Computed values

InP3O9 (indium metaphosphate) (space group Cc), biaxial ε∥ = -1%, (001) plane / r²SCAN / atomic volume 13.1 A^3/atom; vs measured: unstrained InP3O9 (Cc): volume 13.12 Å³/atom (diffraction)
TaNbAl10 (space group P312) / rev-vdW-DF2 (remark: doubtful) / DOS within ~0.4 eV of EF 0.487 states/eV per atom
CrPdOSe (space group Pm), +1.6% uniaxial strain along [001], other dimensions held / WC / DOS within ~0.4 eV of EF 0.605 states/eV per atom / maximum local spin moment 2.451 μB
Li8GeO6 (space group P63cm) / PBE+U / calculated band-gap energy 3.95 eV
Au (gold) / rVV10 / atomic volume 18.7 A^3/atom; vs measured: volume 16.88 Å³/atom (293 K, diffraction)
K8SeS3 (space group Pm-3m) / r²SCAN (remark: doubtful: it includes the strain energy of another functional's geometry) / ΔEf -1.28 eV per atom
Mn2Cu3Ni3 (space group P-4m2) / PBEsol / calculated band-gap energy 0.00 eV
AgI (space group F-43m), +3% biaxial strain in the (001) plane, other dimensions held / PBE+SOC / calculated band-gap energy 1.11 eV; vs measured: unstrained AgI (zincblende, F-43m): band gap 2.8 eV
AsI3 (space group R-3), at 1 GPa / r²SCAN / reciprocal of the direction-averaged inverse hole effective mass 0.903 m_e
cubic barium metatitanate (space group Pm-3m), ε = +2% along [001], all other strain components zero / GW (G₀W₀@PBE) / calculated band-gap energy 2.93 eV; vs measured: unstrained BaTiO3 (Pm-3m): band gap 3.41 eV (thermal gap from high-temperature equilibrium conductivity (above 600 C), conductivity minimum vs PO2)
FeCu (space group I41/amd) / MACE-MPA-0 (machine-learned potential) (remark: without LO-TO splitting) / top zone-centre optical mode 209 1/cm
B3N2P (space group Cm) / GFN1-xTB (tight binding) (remark: without LO-TO splitting) / top zone-centre optical mode 1148 1/cm
FeCoB2 (space group Pmn21), biaxial ε∥ = +3%, (001) plane / r²SCAN+rVV10 / calculated band-gap energy 0.00 eV
KBaHfNbO6 (space group F-43m) / HSE06@PBE / calculated band-gap energy 4.32 eV
SnSi3 (space group Fmm2), biaxial ε∥ = -1.5%, (010) plane / SevenNet-l3i5 (machine-learned potential) / atomic volume 24.6 A^3/atom
Cr2IBr5, sheet / PBEsol / net magnetic moment μ 0.75 μB/atom
HfWO4 (space group Pc), at 4 GPa / PBEsol / atomic volume 10.6 A^3/atom
FeCoPtNi (space group Pmmm), ε_biax = +2% in the (001) plane, all other strains zero / PBE / DOS within ~0.2 eV of EF 0.761 states/eV per atom / mean magnitude of the group velocity on the Fermi surface 3.506 10⁵ m/s / DOS spin polarization near EF -55.51 % / maximum local spin moment 2.949 μB / strain energy per atom 12.93 meV/atom / mean in-plane stress (negative in compression) 8.234 GPa
zinc-blende germanium carbide (space group F-43m), +3.6% uniaxial strain parallel to [111] / r²SCAN / strain energy per atom 20.48 meV/atom / uniaxial stress (tension positive) 14.89 GPa
Sr3AlAs3 (space group Cmce), -4.5% uniaxial strain along [100], other dimensions held / r²SCAN / CBM effective mass 0.49 m_e
VMnAlC (space group P-6m2) / MACE-MPA-0 (machine-learned potential) / atomic volume 11.6 A^3/atom
Al5P2As3 (space group R3m) / PBE+D3(BJ) (remark: without LO-TO splitting) / top zone-centre optical mode 460 1/cm
ZrWO5 (space group I4mm) / PBEsol / ΔEf -2.61 eV per atom
TaWSe4 (space group P-6m2), +2% uniaxial strain parallel to [11-20] / revPBE / DOS within ~0.2 eV of EF 0.427 states/eV per atom
Co (cobalt metal) (space group Fm-3m) / PBE / atomic volume 11.0 A^3/atom; vs measured: volume 11.13 Å³/atom (diffraction)
SrYMg4 (space group P63mc) / PBEsol / ΔEf -0.05 eV per atom
TiRuO3 (space group R3c), -3% biaxial strain in the (0001) plane / r²SCAN / strain perpendicular to the (0001) plane 3.658 %
α-zirconium monosilicide, biaxial ε∥ = -2.4%, (001) plane / r²SCAN / atomic volume 17.0 A^3/atom; vs measured: unstrained ZrSi (Pnma): volume 17.41 Å³/atom (diffraction)
CdZnIn4O8 (space group F-43m) / PBEsol / CBM effective mass 0.16 m_e
NbFe6Ge6 (space group P6/mmm), AFM, alternating (0001) planes / revPBE / net magnetic moment μ 0.00 μB/atom
NaNbSe2 (space group P63/mmc) / PBE / atomic volume 20.7 A^3/atom; vs measured: volume 20.10 Å³/atom (diffraction)
HgPbO3 (space group R32) / r²SCAN / ΔEf -0.70 eV per atom